Relaxed structures from a DFT study of C on Al's site in AlF3 (R-3c)

They can include metastable forms and reference structures, such as a clean host or a free molecule. Learned potentials proposed many of the starting structures, and made any amorphous part.

A periodic cell (Al15CF48, charge -5), relaxed in r2SCAN with forces of up to 0.41 eV/Å left:
64
Lattice="-4.884 -8.4593 0 -9.768 0 0 -4.884 -2.8198 -8.323" pbc="T T T"
Al -14.643 -11.256 -8.318
Al -7.436 -7.218 -8.284
Al -12.308 -6.97 -8.298
F -8.884 -7.636 -7.386
F -18.331 -10.083 -7.338
F -11.387 -8.075 -7.259
F -13.734 -7.363 -7.252
F -8.815 -3.956 -7.262
F -11.175 -3.194 -7.263
F -14.111 -9.924 -7.151
Al -10.165 -9.415 -7.24
F -16.083 -8.184 -7.22
F -7.063 -5.78 -7.222
F -11.751 -5.69 -7.185
F -6.413 -3.191 -7.183
F -13.655 -4.172 -7.075
Al -14.643 -8.504 -6.217
Al -12.221 -4.255 -6.189
Al -7.332 -4.271 -6.235
F -10.739 -9.772 -5.594
F -15.572 -9.592 -5.156
F -13.177 -8.778 -5.227
F -15.054 -7.108 -5.172
F -10.195 -6.917 -5.172
F -5.859 -4.658 -5.209
F -10.736 -4.457 -5.201
F -7.791 -2.836 -5.186
F -8.208 -8.785 -5.102
F -8.315 -5.238 -5.099
F -12.645 -2.85 -5.138
F -13.137 -5.403 -5.022
Al -12.114 -9.862 -4.245
Al -7.319 -9.851 -4.158
Al -14.626 -5.706 -4.101
Al -9.829 -5.694 -4.071
F -11.433 -8.583 -3.418
F -6.216 -2.564 -3.299
F -6.389 -5.995 -3.243
F -11.205 -2.567 -3.215
F -8.682 -1.778 -3.16
F -6.842 -8.507 -3.051
F -11.204 -5.72 -3.09
F -4.478 -4.238 -3.121
F -3.819 -1.799 -3.065
F -13.74 -6.854 -3.03
F -8.7 -6.72 -3.011
F -9.28 -4.182 -3.049
Al -9.836 -2.783 -2.061
Al -4.912 -2.799 -2.098
Al -7.233 -7.068 -1.956
F -12.708 -8.734 -1.196
Al -13.569 -7.318 -1.233
F -5.213 -5.521 -1.178
F -10.385 -1.436 -1.205
F -7.854 -5.498 -1.059
F -6.16 -3.522 -1.075
F -5.223 -1.351 -1.101
F -12.598 -5.843 -0.973
F -10.911 -3.923 -1.005
F -3.57 -3.291 -1.017
F -8.237 -8.181 -0.949
F -10.538 -7.239 -0.875
F -8.508 -3.101 -0.908
C -5.638 -7.028 -0.796

A periodic cell (Al15CF48, charge -4, atomic moments summing to 0.5 μB), relaxed in r2SCAN with forces of up to 0.49 eV/Å left:
64
Lattice="-4.884 -8.4593 0 -9.768 0 0 -4.884 -2.8198 -8.323" pbc="T T T"
Al -12.248 -7.069 -8.322
F -8.971 -9.738 -7.395
F -11.229 -8.143 -7.264
F -13.661 -7.435 -7.272
F -8.747 -7.318 -7.263
F -6.902 -5.689 -7.292
F -8.827 -3.973 -7.282
F -11.19 -3.207 -7.253
F -16.061 -8.135 -7.215
F -11.769 -5.757 -7.201
F -13.668 -4.143 -7.161
F -6.478 -3.109 -7.21
F -14.115 -9.955 -7.138
Al -9.727 -8.532 -6.314
Al -12.266 -4.296 -6.255
Al -7.302 -4.218 -6.267
Al -14.614 -8.521 -6.219
F -10.712 -9.691 -5.381
F -10.749 -4.57 -5.283
F -15.649 -9.587 -5.211
F -13.184 -8.814 -5.196
F -8.321 -8.839 -5.203
F -15.033 -7.126 -5.173
F -10.137 -7.111 -5.25
F -8.342 -5.311 -5.203
F -5.865 -4.649 -5.203
F -12.664 -2.854 -5.217
F -13.17 -5.378 -5.056
F -7.788 -2.865 -5.124
Al -12.209 -1.482 -4.189
Al -7.249 -1.419 -4.169
Al -14.639 -5.718 -4.087
Al -9.82 -5.663 -4.146
F -11.48 -8.583 -3.329
F -6.458 -5.983 -3.279
F -11.196 -2.618 -3.264
F -6.961 -8.531 -3.204
F -11.197 -5.816 -3.203
F -6.276 -2.595 -3.19
F -8.78 -6.757 -3.131
F -4.5 -4.269 -3.066
F -9.265 -4.211 -3.133
F -8.713 -1.765 -3.125
F -3.859 -1.818 -3.134
F -13.746 -6.78 -2.983
Al -7.368 -7.114 -2.079
Al -9.789 -2.812 -2.085
Al -4.901 -2.814 -2.082
F -10.439 -1.535 -1.211
F -8.326 -8.226 -1.052
C -5.718 -7.31 -1.131
F -7.838 -5.599 -1.068
F -10.793 -4.003 -1.075
F -3.471 -3.231 -1.057
F -5.272 -1.39 -1.091
F -12.69 -8.604 -1.039
Al -13.62 -7.236 -1.012
F -5.273 -5.795 -1.048
F -6.014 -3.677 -1.009
F -8.405 -3.176 -0.983
F -12.623 -5.743 -0.894
F -10.543 -7.198 -0.84
Al -9.784 -8.447 -0.004
Al -12.179 -4.275 -0.004

A periodic cell (Al15CF48, charge -4, atomic moments summing to 0.5 μB), relaxed in r2SCAN with forces of up to 0.19 eV/Å left:
64
Lattice="-4.884 -8.4593 0 -9.768 0 0 -4.884 -2.8198 -8.323" pbc="T T T"
Al -12.27 -7.004 -8.315
C -11.12 -10.607 -8.094
F -8.922 -7.545 -7.476
F -6.484 -3.482 -7.464
F -14.253 -9.896 -7.284
Al -9.971 -9.231 -7.34
F -16.106 -8.181 -7.281
F -11.325 -8.023 -7.253
F -13.733 -7.373 -7.307
F -11.856 -5.609 -7.277
F -8.874 -3.953 -7.291
F -11.233 -3.155 -7.289
F -7.075 -5.812 -7.195
F -18.204 -9.881 -7.134
F -13.756 -4.034 -7.064
Al -14.679 -8.481 -6.255
Al -7.431 -4.338 -6.244
Al -12.319 -4.166 -6.205
F -10.702 -9.641 -5.411
F -13.181 -8.79 -5.296
F -7.725 -2.823 -5.331
F -15.09 -7.071 -5.229
F -10.389 -6.94 -5.208
F -8.43 -5.265 -5.167
F -5.993 -4.651 -5.17
F -10.858 -4.5 -5.183
F -15.56 -9.542 -5.134
F -13.243 -5.319 -5.064
F -12.638 -2.759 -5.098
F -8.097 -8.551 -4.935
Al -12.088 -9.848 -4.322
Al -7.301 -9.756 -4.084
Al -9.864 -5.742 -4.14
Al -4.941 -5.699 -4.117
F -11.661 -8.454 -3.298
F -8.65 -1.821 -3.257
F -13.679 -6.812 -3.174
F -11.217 -2.515 -3.175
F -6.251 -2.484 -3.238
F -8.878 -6.667 -3.077
F -6.331 -6.113 -3.087
F -11.337 -5.949 -3.108
F -4.536 -4.267 -3.08
F -9.446 -4.228 -3.129
F -3.852 -1.742 -3.04
F -6.706 -8.501 -2.832
Al -12.232 -7.153 -2.115
Al -9.793 -2.8 -2.112
Al -4.906 -2.806 -2.091
Al -6.865 -7.198 -1.548
F -13.057 -8.318 -1.241
F -10.236 -1.5 -1.174
F -8.473 -8.186 -1.098
F -10.768 -7.355 -1.056
F -12.607 -5.688 -1.111
F -5.995 -3.765 -1.063
F -8.37 -3.218 -1.094
F -5.4 -1.412 -1.071
F -7.74 -5.663 -0.989
F -10.853 -3.926 -1.012
F -3.509 -3.186 -1.038
F -5.265 -6.135 -0.938
Al -9.84 -8.468 -0.03
Al -2.534 -4.351 -0.005

A periodic cell (Al15CF48, charge -1), relaxed in r2SCAN with forces of up to 0.13 eV/Å left:
64
Lattice="-4.884 -8.4593 0 -9.768 0 0 -4.884 -2.8198 -8.323" pbc="T T T"
C -4.886 -2.822 -8.036
F -14.222 -9.878 -7.276
F -16.089 -8.138 -7.274
F -11.206 -8.111 -7.3
F -13.65 -7.394 -7.28
F -8.763 -7.448 -7.306
F -6.922 -5.664 -7.301
F -11.829 -5.629 -7.297
F -8.721 -3.875 -7.298
F -11.181 -3.173 -7.303
F -9.275 -9.97 -7.165
F -13.755 -3.917 -7.165
F -6.284 -3.054 -7.167
Al -14.652 -8.469 -6.249
Al -9.792 -8.469 -6.241
Al -7.314 -4.256 -6.243
Al -12.202 -4.218 -6.245
F -10.795 -9.553 -5.225
F -15.667 -9.523 -5.213
F -13.226 -8.826 -5.221
F -8.359 -8.795 -5.181
F -15.056 -7.057 -5.22
F -10.195 -7.046 -5.221
F -13.199 -5.298 -5.185
F -8.341 -5.319 -5.22
F -10.767 -4.58 -5.223
F -5.869 -4.589 -5.235
F -7.749 -2.856 -5.177
F -12.632 -2.801 -5.234
Al -14.645 -5.661 -4.157
Al -12.201 -1.407 -4.155
Al -7.34 -1.419 -4.154
Al -9.768 -5.646 -4.148
F -11.711 -8.433 -3.241
F -6.382 -5.932 -3.237
F -11.211 -2.574 -3.238
F -6.898 -8.461 -3.134
F -13.64 -6.727 -3.134
F -8.76 -6.731 -3.138
F -11.21 -5.976 -3.135
F -9.334 -4.231 -3.138
F -4.477 -4.24 -3.123
F -6.309 -2.476 -3.122
F -8.768 -1.757 -3.133
F -3.864 -1.773 -3.122
Al -12.194 -7.107 -2.08
Al -7.29 -7.017 -2.08
Al -9.82 -2.817 -2.077
Al -4.884 -2.83 -2.084
F -12.925 -8.291 -1.113
F -10.658 -7.337 -1.092
F -5.9 -7.052 -1.112
F -7.861 -5.573 -1.094
F -10.782 -4.033 -1.085
F -10.486 -1.596 -1.108
F -8.295 -8.116 -1.043
F -12.645 -5.694 -1.036
F -5.919 -3.874 -1.049
F -3.463 -3.204 -1.048
F -8.368 -3.132 -1.034
F -5.269 -1.411 -1.049
Al -9.742 -8.444 -0.033
Al -12.202 -4.276 -0.032
Al -7.361 -4.227 -0.033

A periodic cell (Al15CF48, charge -1), relaxed in r2SCAN:
64
Lattice="-4.884 -8.4593 0 -9.768 0 0 -4.884 -2.8198 -8.323" pbc="T T T"
C -5.022 -2.827 -8.085
F -14.221 -9.87 -7.265
F -16.089 -8.116 -7.262
F -11.205 -8.095 -7.296
F -13.65 -7.383 -7.276
F -8.753 -7.364 -7.274
F -11.787 -5.645 -7.276
F -6.903 -5.634 -7.299
F -8.671 -3.853 -7.294
F -11.166 -3.181 -7.293
F -6.171 -3.012 -7.296
F -9.263 -9.856 -7.177
F -13.743 -4.036 -7.121
Al -14.65 -8.455 -6.244
Al -9.773 -8.448 -6.242
Al -7.349 -4.311 -6.192
Al -12.229 -4.222 -6.248
F -10.785 -9.551 -5.235
F -15.665 -9.504 -5.204
F -13.222 -8.82 -5.221
F -8.349 -8.753 -5.151
F -15.052 -7.042 -5.21
F -10.211 -7.04 -5.202
F -8.358 -5.337 -5.188
F -10.772 -4.568 -5.213
F -5.87 -4.577 -5.244
F -12.628 -2.788 -5.229
F -7.691 -2.842 -5.228
F -13.165 -5.316 -5.118
Al -12.202 -9.853 -4.157
Al -7.322 -9.855 -4.157
Al -14.63 -5.658 -4.139
Al -9.81 -5.644 -4.127
F -11.685 -8.399 -3.276
F -6.379 -5.93 -3.222
F -11.204 -2.549 -3.227
F -6.903 -8.449 -3.12
F -13.661 -6.734 -3.092
F -8.78 -6.719 -3.119
F -11.237 -5.954 -3.109
F -9.342 -4.226 -3.128
F -4.486 -4.229 -3.118
F -6.306 -2.458 -3.119
F -8.75 -1.764 -3.147
F -3.862 -1.761 -3.111
Al -12.195 -7.116 -2.061
Al -7.31 -7.008 -2.078
Al -9.812 -2.8 -2.07
Al -4.882 -2.817 -2.077
F -12.865 -8.359 -1.154
F -10.644 -7.314 -1.082
F -5.929 -7.089 -1.08
F -7.852 -5.559 -1.089
F -10.786 -4.01 -1.077
F -10.498 -1.566 -1.109
F -8.3 -8.107 -1.028
F -12.652 -5.702 -1.006
F -5.917 -3.863 -1.049
F -3.456 -3.198 -1.05
F -8.37 -3.119 -1.026
F -5.255 -1.404 -1.035
Al -9.754 -8.432 -0.021
Al -12.206 -4.271 -0.027
Al -7.355 -4.21 -0.019

A periodic cell (Al15CF48, charge -2, atomic moments summing to 0.7 μB), relaxed in r2SCAN with forces of up to 0.29 eV/Å left:
64
Lattice="-4.884 -8.4593 0 -9.768 0 0 -4.884 -2.8198 -8.323" pbc="T T T"
Al -12.194 -7.085 -8.292
F -6.5 -2.819 -7.512
F -6.872 -5.576 -7.375
F -14.261 -9.903 -7.285
F -16.078 -8.088 -7.279
F -13.632 -7.431 -7.259
F -8.716 -7.274 -7.25
F -11.766 -5.687 -7.269
F -8.788 -3.887 -7.344
F -11.259 -3.178 -7.259
F -11.137 -8.118 -7.24
F -13.765 -4.118 -7.141
F -8.81 -9.754 -6.889
Al -7.275 -4.151 -6.381
Al -12.347 -4.246 -6.263
Al -14.675 -8.486 -6.248
Al -9.639 -8.467 -6.194
F -8.349 -5.223 -5.276
F -7.691 -2.791 -5.281
F -15.708 -9.542 -5.237
F -10.746 -9.533 -5.206
F -13.248 -8.822 -5.21
F -15.104 -7.078 -5.197
F -10.18 -7.026 -5.216
F -10.836 -4.575 -5.221
F -5.923 -4.594 -5.232
F -13.2 -5.383 -5.099
F -12.676 -2.849 -5.137
F -8.326 -8.614 -4.919
Al -12.183 -9.86 -4.18
Al -9.785 -5.611 -4.203
Al -4.912 -5.677 -4.149
Al -2.458 -1.442 -4.144
F -11.686 -8.425 -3.249
F -8.736 -6.667 -3.157
F -9.331 -4.229 -3.164
F -11.186 -2.564 -3.213
F -8.72 -1.795 -3.163
F -6.868 -8.534 -3.077
F -13.663 -6.748 -3.12
F -11.196 -5.996 -3.117
F -4.515 -4.255 -3.121
F -6.318 -2.504 -3.14
F -3.891 -1.784 -3.077
F -6.292 -6.08 -3.034
Al -12.237 -7.114 -2.062
Al -9.768 -2.838 -2.072
Al -4.917 -2.847 -2.071
Al -7.419 -7.167 -2.037
F -13.005 -8.327 -1.195
F -8.585 -8.221 -1.183
F -10.781 -4.059 -1.111
F -8.306 -3.262 -1.07
F -3.467 -3.171 -1.062
F -10.346 -1.645 -1.069
F -10.776 -7.312 -1.011
F -12.68 -5.65 -1.045
F -7.763 -5.704 -0.985
F -5.893 -3.954 -1.049
F -5.427 -1.477 -1.018
C -6.07 -7.806 -0.684
F -5.155 -6.932 -0.429
Al -12.2 -4.24 -0.039
Al -5.013 -0.028 -0.006

A periodic cell (Al37CF114, charge -5), relaxed in r2SCAN with forces of up to 0.11 eV/Å left:
152
Lattice="0 0 -12.4844 7.326 9.8692 4.1615 12.21 -1.4099 -4.1615" pbc="T T T"
F 11.204 0.237 -13.824
F 8.782 1.094 -13.594
F 6.435 0.28 -13.485
F 11.634 2.918 -13.456
F 13.748 1.154 -13.408
Al 9.852 0.037 -12.626
Al 4.867 0.034 -12.508
Al 12.171 4.188 -12.507
F 10.851 -1.006 -11.544
F 8.42 -0.307 -11.457
F 10.218 1.44 -11.532
F 15.633 3.902 -11.508
F 3.502 -0.394 -11.415
F 1.205 1.188 -11.414
F 3.486 3.146 -11.408
F 8.347 3.153 -11.433
F 13.223 3.17 -11.413
F 5.909 3.86 -11.405
F 10.755 3.979 -11.367
F 12.637 5.618 -11.442
F 15.612 7.368 -11.45
F 5.422 1.355 -11.324
F 17.994 8.263 -11.344
Al 17.137 7.108 -10.458
Al 4.899 2.77 -10.378
Al 9.799 2.818 -10.415
Al 14.664 2.798 -10.417
Al 12.194 7.054 -10.432
F 6.959 0.025 -9.38
F 11.791 0.001 -9.412
F 13.651 1.742 -9.352
F 8.784 1.752 -9.373
F 11.232 2.45 -9.423
F 14.25 4.231 -9.383
F 6.296 5.916 -9.403
F 11.178 5.992 -9.388
F 16.093 5.99 -9.403
F 8.729 6.686 -9.369
F 13.64 6.69 -9.382
F 11.854 8.444 -9.377
F 2.042 -0.056 -9.292
F 3.954 1.699 -9.322
F 6.361 2.501 -9.31
F 4.47 4.196 -9.35
F 9.333 4.208 -9.336
F 16.589 8.435 -9.307
Al 2.429 1.442 -8.368
Al 14.678 5.642 -8.361
Al 4.879 5.651 -8.358
Al 7.378 1.4 -8.284
Al 12.225 1.363 -8.294
Al 9.741 5.671 -8.328
F 10.67 1.057 -7.464
F 12.588 2.865 -7.37
F 10.806 4.584 -7.368
F 13.127 0.227 -7.262
F 8.355 0.334 -7.256
F 3.467 0.352 -7.3
F 1.052 1.066 -7.254
F 5.922 1.059 -7.284
F 7.748 2.836 -7.252
F 5.87 4.576 -7.295
F 15.677 4.568 -7.319
F 8.325 5.279 -7.265
F 13.268 5.28 -7.297
F 5.272 7.053 -7.315
F 15.092 7.056 -7.31
F 13.266 8.801 -7.309
F 2.941 2.791 -7.213
F 10.261 6.986 -7.248
F 8.253 8.458 -7.145
Al 0.02 0.016 -6.271
Al 4.865 0.002 -6.253
Al 12.19 4.23 -6.27
Al 9.687 8.457 -6.282
Al 14.692 8.503 -6.292
Al 7.259 4.244 -6.226
Al 9.913 0.018 -6.122
F 11.908 1.569 -5.432
F 9.22 1.579 -5.292
F 3.946 3.989 -5.295
F 16.634 5.65 -5.254
F 11.901 5.735 -5.302
F 18.487 7.423 -5.264
F 6.294 -0.358 -5.214
F 4.476 1.416 -5.241
F 6.261 3.162 -5.199
F 10.953 3.576 -5.181
F 13.554 3.758 -5.217
F 6.818 5.676 -5.219
F 13.681 7.448 -5.222
F 6.286 8.111 -5.163
F 11.19 8.133 -5.214
F 16.091 8.118 -5.228
F 8.605 4.004 -5.108
F 8.825 7.295 -5.069
C 11.485 0.053 -4.95
Al 9.662 2.89 -4.16
Al 7.315 7.048 -4.16
Al 17.099 7.046 -4.172
Al 12.21 7.099 -4.209
Al 14.528 2.626 -4.137
Al 4.784 2.823 -4.125
F 3.126 -0.018 -3.374
F 13.063 2.217 -3.224
F 3.365 2.752 -3.246
F 13.201 6.008 -3.158
F 15.644 6.627 -3.18
F 10.783 6.69 -3.165
F 12.672 8.49 -3.182
F 7.718 0.014 -3.149
Al 11.885 0.57 -3.068
F 5.849 1.751 -3.108
F 10.588 1.857 -3.098
F 8.211 2.53 -3.13
F 14.9 4.129 -3.123
F 5.371 4.256 -3.113
F 10.077 4.268 -3.055
F 8.274 5.981 -3.058
F 5.888 6.701 -3.085
F 17.475 8.426 -3.122
F 7.723 8.459 -3.125
Al 7.272 1.411 -2.083
Al 4.841 5.594 -2.063
Al 14.613 5.594 -2.122
Al 9.757 5.68 -2.051
Al 1.099 1.148 -1.3
F 11.214 8.67 -1.209
F 16.07 5.254 -1.121
F 9.327 7.09 -1.067
F 14.26 7.051 -1.098
F 8.74 9.509 -1.075
F 4.142 1.213 -0.958
F 2.095 2.606 -0.992
F 6.912 2.816 -1
F 3.781 4.582 -1.018
F 8.734 4.615 -0.989
F 13.617 4.612 -1.029
F 6.259 5.273 -0.991
F 11.186 5.4 -1.01
F 16.065 8.828 -1.041
Al 7.318 4.237 0.038
Al 9.816 8.515 0.008
Al 14.663 8.458 -0.024
F 5.891 7.296 0.89
F 10.783 7.325 0.998
F 8.341 8.085 0.969
F 13.22 8.094 0.994
F 7.729 5.635 1.072
Al 7.296 7.132 2.096
F 6.667 8.414 2.969
F 9.231 9.575 2.97

A periodic cell (Al37CF114, charge -4, atomic moments summing to 0.5 μB), relaxed in r2SCAN with forces of up to 0.27 eV/Å left:
152
Lattice="0 0 -12.4844 7.326 9.8692 4.1615 12.21 -1.4099 -4.1615" pbc="T T T"
F 12.983 0.167 -15.676
Al 12.262 1.377 -14.631
F 11.236 0.325 -13.559
F 8.791 1.077 -13.553
F 6.426 0.283 -13.469
F 13.65 1.117 -13.476
F 11.805 2.796 -13.511
Al 9.786 -0.003 -12.523
Al 4.85 0.072 -12.507
Al 12.215 4.213 -12.489
F 10.191 1.417 -11.464
F 15.633 3.894 -11.489
F 10.798 -1.04 -11.449
F 3.51 -0.341 -11.372
F 8.356 -0.29 -11.422
F 3.475 3.199 -11.387
F 8.352 3.168 -11.418
F 13.226 3.153 -11.439
F 5.902 3.879 -11.419
F 10.781 3.888 -11.446
F 12.637 5.62 -11.438
F 15.565 7.34 -11.432
F 5.421 1.369 -11.275
F 17.901 8.31 -11.337
Al 17.124 7.125 -10.46
Al 4.897 2.806 -10.379
Al 9.794 2.811 -10.382
Al 14.663 2.807 -10.387
Al 12.177 7.076 -10.41
F 6.907 0.023 -9.37
F 11.809 -0.009 -9.368
F 8.746 1.764 -9.356
F 11.241 2.463 -9.397
F 9.366 4.228 -9.354
F 14.232 4.239 -9.385
F 6.294 5.889 -9.407
F 11.184 5.996 -9.37
F 16.089 5.994 -9.398
F 13.625 6.699 -9.384
F 11.821 8.474 -9.367
F 2.013 0.011 -9.336
F 3.878 1.76 -9.329
F 13.639 1.765 -9.334
F 6.324 2.535 -9.293
F 4.452 4.219 -9.339
F 8.719 6.694 -9.35
F 16.583 8.426 -9.255
Al 14.675 5.652 -8.364
Al 2.43 1.407 -8.327
Al 7.318 1.417 -8.301
Al 4.89 5.665 -8.335
Al 9.742 5.68 -8.319
Al 12.224 1.35 -8.239
F 10.615 1.115 -7.458
F 3.443 0.342 -7.288
F 8.272 0.325 -7.276
F 1.007 1.084 -7.277
F 5.871 1.068 -7.286
F 2.856 2.807 -7.268
F 12.566 2.836 -7.275
F 5.883 4.579 -7.277
F 10.794 4.591 -7.331
F 15.683 4.572 -7.329
F 8.341 5.265 -7.256
F 13.254 5.288 -7.304
F 10.254 7.012 -7.252
F 5.28 7.055 -7.294
F 15.062 7.06 -7.312
F 13.226 8.806 -7.305
F 13.13 0.313 -7.166
F 7.74 2.817 -7.247
F 8.275 8.601 -7.146
Al 9.745 -0.023 -6.251
Al 12.201 4.254 -6.262
Al 9.698 8.469 -6.287
Al 14.64 8.49 -6.281
Al 0.012 0.002 -6.235
Al 4.855 -0.008 -6.225
Al 7.286 4.226 -6.21
C 11.377 -0.283 -5.277
F 3.945 3.955 -5.305
F 16.623 5.634 -5.267
F 11.845 5.717 -5.271
F 18.499 7.379 -5.257
F 16.06 8.088 -5.26
F 6.275 -0.353 -5.19
F 11.825 1.276 -5.207
F 4.456 1.413 -5.225
F 9.247 1.486 -5.236
F 6.275 3.149 -5.196
F 11.066 3.438 -5.166
F 13.617 3.852 -5.219
F 6.875 5.659 -5.203
F 13.643 7.427 -5.219
F 6.295 8.114 -5.18
F 11.169 8.146 -5.185
F 8.674 3.924 -5.125
F 8.83 7.329 -5.09
Al 9.736 2.814 -4.151
Al 14.657 2.784 -4.168
Al 17.081 7.018 -4.202
Al 7.328 7.066 -4.174
Al 12.198 7.091 -4.187
Al 4.801 2.817 -4.111
F 3.138 -0.057 -3.317
F 3.402 2.772 -3.203
F 15.077 4.247 -3.162
F 5.409 4.279 -3.152
F 13.21 5.988 -3.156
F 15.634 6.69 -3.165
F 17.411 8.442 -3.229
F 12.665 8.482 -3.16
F 7.723 -0.01 -3.13
F 5.894 1.762 -3.111
F 10.764 1.807 -3.065
F 8.318 2.47 -3.093
F 13.23 2.618 -3.063
F 10.124 4.227 -3.063
F 8.298 5.981 -3.078
F 5.904 6.732 -3.1
F 10.788 6.678 -3.135
F 7.745 8.477 -3.134
Al 7.294 1.392 -2.067
Al 4.885 5.613 -2.107
Al 14.641 5.637 -2.108
Al 9.75 5.66 -2.059
F 11.2 8.662 -1.195
F 3.859 4.581 -1.051
F 13.635 4.566 -1.062
F 16.067 5.291 -1.073
F 14.189 7.029 -1.065
F 15.979 8.775 -1.098
F 8.755 9.502 -1.072
F 1.994 -0.092 -0.996
Al 1.036 1.254 -1.004
F 6.934 2.819 -1.005
F 8.755 4.585 -0.999
F 6.298 5.289 -1.021
F 11.201 5.288 -1.04
F 9.344 7.054 -1.034
F 4.18 1.325 -0.901
F 2.047 2.741 -0.894
Al 7.325 4.245 0.033
Al 14.637 8.443 0.001
Al 9.811 8.507 0.037
F 5.871 7.286 0.889
F 10.771 7.285 1.007
F 8.343 8.102 1.011
F 13.187 8.103 1.01
F 7.74 5.645 1.064
Al 7.279 7.125 2.099
F 6.623 8.375 2.989

A periodic cell (Al37CF114, charge -4, atomic moments summing to 0.5 μB), relaxed in r2SCAN:
152
Lattice="0 0 -12.4844 7.326 9.8692 4.1615 12.21 -1.4099 -4.1615" pbc="T T T"
F 11.225 0.147 -13.599
F 6.361 0.315 -13.511
F 8.77 1.064 -13.536
F 11.524 2.937 -13.413
F 13.828 1.332 -13.303
Al 9.885 0.012 -12.568
Al 4.884 -0.012 -12.481
Al 12.155 4.182 -12.501
F 17.803 8.141 -11.674
F 8.392 -0.338 -11.462
F 12.636 5.642 -11.454
F 10.754 -1.088 -11.405
F 3.491 -0.363 -11.446
F 5.341 1.399 -11.44
F 10.206 1.418 -11.438
F 3.539 3.214 -11.432
F 8.368 3.164 -11.436
F 13.226 3.196 -11.404
F 5.94 3.868 -11.41
F 15.67 3.868 -11.443
F 15.524 7.319 -11.423
F 1.397 1.413 -11.318
F 10.787 3.985 -11.283
Al 17.081 7.084 -10.468
Al 12.206 -1.384 -10.404
Al 4.898 2.791 -10.371
Al 9.793 2.817 -10.382
Al 14.647 2.799 -10.404
Al 12.187 7.023 -10.412
F 6.939 0.008 -9.364
F 11.782 0.007 -9.357
F 8.765 1.748 -9.357
F 14.253 4.24 -9.367
F 6.303 5.859 -9.394
F 11.187 5.97 -9.377
F 16.097 5.977 -9.377
F 8.746 6.684 -9.369
F 13.642 6.702 -9.373
F 11.816 8.426 -9.351
F 16.605 8.422 -9.369
F 2.044 -0.015 -9.283
F 3.951 1.702 -9.333
F 13.606 1.793 -9.341
F 11.165 2.439 -9.284
F 6.353 2.459 -9.334
F 4.471 4.192 -9.325
F 9.317 4.21 -9.303
Al 2.404 1.487 -8.362
Al 7.384 1.38 -8.269
Al 4.883 5.637 -8.339
Al 14.676 5.645 -8.342
Al 9.751 5.674 -8.311
Al 12.206 1.367 -8.249
F 13.329 0.327 -7.369
F 3.446 0.361 -7.284
F 5.921 1.056 -7.263
F 7.745 2.835 -7.258
F 12.597 2.831 -7.281
F 5.887 4.575 -7.26
F 10.806 4.595 -7.323
F 15.68 4.574 -7.295
F 13.245 5.303 -7.307
F 5.266 7.037 -7.291
F 10.246 7.026 -7.262
F 15.094 7.049 -7.284
F 13.27 8.805 -7.294
F 8.389 0.342 -7.249
F 10.816 0.909 -7.223
F 1.015 1.079 -7.244
F 8.34 5.305 -7.25
F 8.249 8.561 -7.162
F 2.974 2.767 -7.118
Al 4.843 0.008 -6.26
Al 12.219 4.244 -6.251
Al 9.671 8.511 -6.286
Al 14.707 8.487 -6.255
Al 7.314 4.249 -6.231
Al 9.909 -0.127 -5.971
F 13.665 3.89 -5.252
F 11.843 5.705 -5.259
F 16.667 5.704 -5.265
F 6.219 -0.357 -5.165
F 12.182 1.235 -5.184
F 4.479 1.425 -5.214
F 9.318 1.48 -5.226
F 6.296 3.179 -5.194
F 11.084 3.39 -5.209
F 6.879 5.664 -5.201
F 13.666 7.432 -5.213
F 18.533 7.415 -5.176
F 6.3 8.137 -5.241
F 11.195 8.148 -5.228
F 16.1 8.133 -5.173
F 3.874 3.94 -5.143
F 8.686 3.924 -5.148
F 8.832 7.341 -5.091
C 10.971 -0.53 -4.298
Al 4.88 2.823 -4.151
Al 14.651 2.785 -4.152
Al 7.335 7.086 -4.188
Al 12.194 7.098 -4.202
Al 9.76 2.848 -4.145
Al 17.111 7.045 -4.12
Al 12.203 0.763 -3.506
F 13.202 2.421 -3.263
F 3.006 0.006 -3.249
F 3.494 2.439 -3.153
F 13.2 6.01 -3.157
F 7.721 -0.023 -3.135
F 5.921 1.759 -3.118
F 10.783 1.883 -3.119
F 8.316 2.487 -3.11
F 5.314 4.232 -3.09
F 15.021 4.228 -3.122
F 10.128 4.292 -3.114
F 8.291 6 -3.078
F 5.892 6.72 -3.142
F 10.773 6.728 -3.142
F 15.645 6.669 -3.12
F 7.715 8.473 -3.114
F 12.637 8.482 -3.146
F 17.517 8.386 -3.034
Al 2.474 1.328 -2.069
Al 7.348 1.396 -2.07
Al 14.599 5.616 -2.082
Al 4.899 5.667 -2.073
Al 9.766 5.67 -2.067
F 1.604 0.198 -1.206
F 4.016 1.048 -1.11
F 2.335 2.84 -1.115
F 13.59 4.569 -1.056
F 9.305 7.081 -1.06
F 15.871 8.725 -1.132
F 11.167 8.752 -1.109
F 6.925 2.819 -1.021
F 8.759 4.593 -1.019
F 3.912 4.675 -0.985
F 6.333 5.307 -1.037
F 16.043 5.27 -1.047
F 11.176 5.426 -0.994
F 14.128 7.008 -1.037
F 8.748 9.536 -1.041
Al 7.346 4.241 0.026
Al 14.578 8.424 0.002
Al 9.755 8.47 0.003
F 5.879 7.248 0.912
F 10.763 7.375 1.031
F 8.336 8.101 1.013
F 13.157 8.133 1.047
F 7.765 5.639 1.058
Al 7.286 7.085 2.109
F 6.647 8.329 3.008
